Simulation summary

compound & symmetry & method & calculated band gap [eV] & experiment \\
\hline
CmPS₃ & P1̄, no. 2 & r²SCAN+rVV10 & 2.2 & - \\
GaAlO3 & R3c & DD-r²SCANH with spin-orbit coupling & 7.5 & GaAlO3 (alloy, R-3c): band gap = 6.45 eV (film, XPS energy-loss onset) \\
Mo₃S₇ & P1̄, no. 2 & r²SCAN+rVV10 & 1.0 & - \\
OsSnNa₂O₆ & P1̄, no. 2 & DFT (r2SCAN) & 0.8 & - \\
Mg19Al2V6O28 & R3 & r²SCAN+U & 2.4 & - \\
RuCo₅La₄ & C2, no. 5 & DFT (r2SCAN) & 0.0 & - \\
Rb₂GeF₆ (rubidium hexafluorogermanate) & Cc, no. 9 & DFT (r2SCAN) & 4.2 & - \\
PdNaCsTe₂ & Cmc2₁, no. 36 & hybrid DFT (HSE06) & 1.4 & - \\